We ran PBE on C11b CuZr2 and found that its atomic volume is 19.4 Å3/atom. Measurements on it find a volume of 19.33 Å³/atom (diffraction). We ran PBEsol on InAlPAs (Pmm2) and found that its atomic volume is 24.0 Å3/atom. When AlP (Pa-3) is calculated with PBEsol, the atomic volume is 18.6 Å3/atom. We ran GFN1-xTB (tight binding) on trigonal Ga3Al3P2As4 (P3m1, no. 156) and found that its atomic volume is 22.4 Å3/atom. When HgZnS2 (P63mc) is calculated with PBEsol, the atomic volume is 22.2 Å3/atom. We ran PBE on BaSrZr2O6 (Pm) and found that its atomic volume is 14.8 Å3/atom. We ran LDA on ZrTiS4 (I-4m2) and found that its atomic volume is 20.4 Å3/atom. When orthorhombic SiSe2 (Ibam) is calculated with PBEsol+D3 (remark: doubtful: it relaxed to a cell whose proportions differ from the given one's by over 8%), the atomic volume is 25.6 Å3/atom. Experiment gives SiSe2 (Ibam) a volume of 28.28 Å³/atom (diffraction). We ran PBEsol on monoclinic ordered Sn0.5Si0.5O2 (Pc, no. 7) ((001) biaxial strain, ε = +1%) and found that its atomic volume is 15.4 Å3/atom. We ran PBEsol on orthorhombic Ti2GeO (Cmmm, no. 65) and found that its atomic volume is 14.0 Å3/atom. When tetragonal Cd3SiO5 (P4/nmm, no. 129) ((001) biaxial strain, ε = -0.5%) is calculated with PBEsol, the atomic volume is 12.9 Å3/atom. When YCu2InO4 (C2/m) is calculated with PBEsol, the atomic volume is 14.4 Å3/atom. We ran BLYP on monoclinic NbMo3C2N2 (Pm, no. 6) ((010) biaxial strain, ε = -1.6%) and found that its atomic volume is 10.8 Å3/atom. When FeCo2Te4 (C2/m) (at 5 GPa) is calculated with PBEsol, the atomic volume is 18.7 Å3/atom. When trigonal ordered AlP0.5As0.5 (P3m1, no. 156) (uniaxially strained by +1% along [0001]) is calculated with RPBE, the atomic volume is 22.7 Å3/atom. When trigonal Zn6S5Se (P3m1, no. 156) is calculated with PET-MAD-S 1.6 (machine-learned potential), the atomic volume is 20.1 Å3/atom.